Simulation summary

Stillinger-Weber (force field) predicts that ordered Cd$_{0.4}$Hg$_{0.6}$S [R3m] (ε_[1$\bar{1}$00] = -2.4%, uniaxial) has a cell volume per atom of 24.8 Å³ per atom.
DFT-PBEsol gives Sb$_{3}$GaN$_{4}$ [P3m1] a cell volume per atom of 18.0 Å³ per atom.
DFT (LDA) gives C32H34N2O2S2 [P-1] (at 1.5 GPa) a cell volume per atom of 7.7 Å³ per atom. Experiment gives C32H34N2O2S2 (P-1) at ambient pressure a volume of 9.44 Å³/atom (173 K, diffraction).
DFT-r2SCAN predicts that ZrMnPt2 [Pmmm] (remark: not the ground state) has a cell volume per atom of 16.4 Å³ per atom.
DFT-r2SCAN predicts that Co$_{4}$PdCu [P$\bar{6}$] has a cell volume per atom of 11.7 Å³ per atom.
MACE-MPA-0 (machine-learned potential) gives NbFeNi [Pma2] a cell volume per atom of 13.2 Å³ per atom.
rVV10 predicts that TiWS$_{3}$Se [P3m1] has a cell volume per atom of 19.8 Å³ per atom.
MACE-MPA-0 (machine-learned potential) gives GdBi2O4Cl [P4/mmm] a cell volume per atom of 17.6 Å³ per atom. Measurements on it find a volume of 16.75 Å³/atom (diffraction).
DFT-PBEsol gives Cu2CdSnTe4 [I-42m] (+2% uniaxial strain along [110]) a cell volume per atom of 29.5 Å³ per atom.
DFT-HSE06 gives Cu$_{2}$Ag$_{6}$In [Immm] a cell volume per atom of 17.0 Å³ per atom.
DFT-PBEsol gives Ag$_{2}$O (silver(I) oxide) [R$\bar{3}$m] (biaxially strained by +3.6% in the (0001) plane) a cell volume per atom of 14.1 Å³ per atom. As measured, unstrained Ag2O (Pn-3m) has a volume of 17.50 Å³/atom (diffraction).
DFT-PBEsol predicts that VS (vanadium monosulfide) [Pnma] (ε_[100] = +0.8%, uniaxial) has a cell volume per atom of 13.0 Å³ per atom. Experimentally, unstrained VS (Pnma) has a volume of 14.11 Å³/atom (diffraction).